Simulation summary

1. tetragonal AgCuRu<sub>2</sub>Mg<sub>4</sub> (P4/mmm), periodic 2/2 multilayer: DFT-PBEsol formation energy 0.01 eV per atom
2. cubic SnRh<sub>3</sub> (Pm-3m): PET-OMAD-S (machine-learned potential) formation energy -0.29 eV per atom
3. cubic CuBa<sub>2</sub>As (Fm-3m): AM05 (remark: doubtful: it includes the strain energy of another functional's geometry) formation energy -0.53 eV per atom
4. triclinic SnAg<sub>2</sub>AsS<sub>4</sub> (P1): DFT-PBEsol formation energy -0.19 eV per atom
5. tetragonal BSi<sub>2</sub>As (I-42d): PET-MAD-S 1.6 (machine-learned potential) formation energy -0.10 eV per atom
6. hexagonal ZrHfCSe (P-6m2): DFT-r2SCAN formation energy -1.38 eV per atom
7. monoclinic Al<sub>2</sub>Si<sub>2</sub>SbP (Pc), periodic 2/2 multilayer: DFT-r2SCAN formation energy -0.22 eV per atom
8. MnFePt2Ni4 (P-4m2), 1 + 1 superlattice: OFR2 (remark: doubtful: it includes the strain energy of another functional's geometry) formation energy -0.17 eV per atom
9. cubic indium monobromide (InBr) (Fm-3m): DFT-PBEsol formation energy -0.68 eV per atom [experiment: InBr (Cmcm): formation enthalpy = -175.3 kJ/mol, or -0.9084 eV/atom (298.15 K)]
10. orthorhombic ZnZrHfN (Amm2), periodic 1/1 multilayer: PET-OMat-S (machine-learned potential) formation energy -1.08 eV per atom
11. Zr4C (Pm-3m): vdW-DF-cx (remark: doubtful: it includes the strain energy of another functional's geometry) formation energy -0.29 eV per atom
12. rhombohedral Ti<sub>3</sub>Ta<sub>3</sub>Ge<sub>2</sub> (R32), periodic 1/1 multilayer: DFT-PBEsol formation energy -0.33 eV per atom
13. cubic LaAlO3 (Pm-3m): vdW-DF2 (remark: doubtful: it includes the strain energy of another functional's geometry) formation energy -3.64 eV per atom [experiment: La2Al2O6 (R-3c): formation enthalpy = -3588 kJ/mol (298 K)]
14. orthorhombic NiCoZrHf (Amm2): DFT-PBEsol formation energy -0.45 eV per atom
15. monoclinic AlSnGaNi<sub>2</sub> (P2/m), periodic 1/1 multilayer: DFT-HSE06 formation energy -0.44 eV per atom
16. A15 triniobium aluminide (Pm-3n): OFR2 formation energy -0.21 eV per atom [experiment: formation enthalpy = -77 kJ/mol (powder, 298 K, Knudsen effusion vapour pressure)]
17. Hg4Zn2TeSSe4 (#8), (2+2) SL: PBEsol+D3 (remark: doubtful: it includes the strain energy of another functional's geometry) formation energy -0.25 eV per atom
18. trigonal Zn<sub>3</sub>Co<sub>2</sub>MgSi<sub>2</sub> (P3m1): TM (remark: doubtful: it includes the strain energy of another functional's geometry) formation energy -0.27 eV per atom
19. monoclinic Co<sub>4</sub>Ir<sub>2</sub>WMo (Cm), periodic 2/2 multilayer: DFT-PBEsol formation energy -0.18 eV per atom
20. BaSrNi6 (R-3m), 1 + 1 superlattice: MS-PBEl (remark: doubtful: it includes the strain energy of another functional's geometry) formation energy 0.05 eV per atom
21. hexagonal ordered Zr<sub>0.5</sub>Ti<sub>0.5</sub>Te (P-6m2), periodic 4/4 multilayer: DFT-r2SCAN formation energy -0.88 eV per atom
22. hexagonal NbHfCS (P-6m2): DFT-r2SCAN formation energy -1.27 eV per atom
23. AuSn2 (Fm-3m): RPA@r²SCAN (remark: doubtful: it includes the strain energy of another functional's geometry) formation energy -0.04 eV per atom [experiment: AuSn2 (Pbca): formation enthalpy = -42.61 kJ/mol, or -0.1472 eV/atom (solution calorimetry)]
24. ScTaIr2Sb2 (Pmn21): vdW-DF-C09 (remark: doubtful: it includes the strain energy of another functional's geometry) formation energy -0.66 eV per atom